crystal  space group  system  functional  remark  result  expt.
ZrSiO₄  P6₃mc  -  PET-MAD-S 1.6 (machine-learned potential)  -  atomic volume 23.2 A^3/atom  ZrSiO4 (I41/amd): volume 10.93 Å³/atom (diffraction)
L10 FePd  P4/mmm  no spin  GGA-PBEsol  -  atomic volume 12.3 A^3/atom  -
LiZn2O3  C2/c  -  GGA-PBE  doubtful  mean density of states in a window of roughly ±0.4 eV centred on EF 0.584 states/eV per atom  -
hexagonal LaBr₃  P6₃/m  biaxial ε∥ = -1.2%, (0001) plane  GGA-PBEsol  -  theoretical Eg^dir 3.253 eV  unstrained LaBr3 (P63/m): optical gap 5.4 eV (10 K, synchrotron luminescence excitation spectra)
AlTiBi₂O₆  R3  -  SevenNet-l3i5 (machine-learned potential)  -  VRH shear modulus G 41.46 GPa; Young's modulus (Voigt–Reuss–Hill average) 109.6 GPa; C11 180.8 GPa; C12 100.6 GPa; C13 61.46 GPa; C33 135.8 GPa  -
MoVSe₄  P2₁/m  with the lattice vectors of WMoSe₄  rev-vdW-DF2  -  mean density of states in a window of roughly ±0.4 eV centred on EF 0.475 states/eV per atom; spin polarization around the Fermi energy 8.28 %; maximum spin magnetic moment on a single atom 0.730 μ_B  -
graphite (C)  P63/mmc  -  rev-vdW-DF2  -  lattice parameter a 2.465 Å; c lattice constant 6.603 Å; theoretical density 2.296 g/cm^3; average nearest-neighbor distance ⟨dNN⟩ 1.423 Å; shortest distance between carbon and a neighbouring atom 1.423 Å  a = 2.47, c = 6.724 Å (2H graphite, X-ray powder diffraction), density 2.2 g/cm³ (pyrolytic graphite, 298 K)
PbBi2Te4  -  sheet  r²SCAN  -  IP 5.65 eV  -
Zr₄CP₄  I4/mmm  (001) plane strained biaxially by +1.5%, remaining dimensions unchanged  SCAN  -  theoretical Eg 0.00 eV  -
PdFeB₂  I4̄m2  -  GGA-PBEsol  -  mean density of states in a window of roughly ±0.2 eV centred on EF 0.644 states/eV per atom; spin polarization around the Fermi energy -67.62 %; maximum spin magnetic moment on a single atom 0.881 μ_B  -
In₃P₂As  P3m1  biaxial ε∥ = -1.5%, (0001) plane  SCAN  -  atomic volume 25.8 A^3/atom  -
LiNaSiH₆  F4̄3m  +1% uniaxial strain parallel to [111]  GGA-PBE  -  strain energy 0.103 meV atom⁻¹; stress along the uniaxial loading direction (positive for tension) 0.521 GPa  -
CrMnBa₂O₆  P4/mmm  -  MACE-MPA-0 (machine-learned potential)  not the ground state  frequency of the lowest Γ-point optical mode (negative values denote imaginary frequencies) -194.5 cm-1  -
NbZrSi2O8  I-4m2  -  GGA-PBEsol  -  atomic volume 10.7 A^3/atom  -
BN  Fmm2  -  r²SCAN+rVV10  without LO-TO splitting  ω_max(Γ) 1364 cm-1  BN (hexagonal, AA' stacking, P63/mmc): highest zone-centre phonon 1367 cm⁻¹ (infrared spectroscopy)
CsCl-type AuCs  -  -  GGA-PBEsol  -  electron effective mass 0.22 m₀  -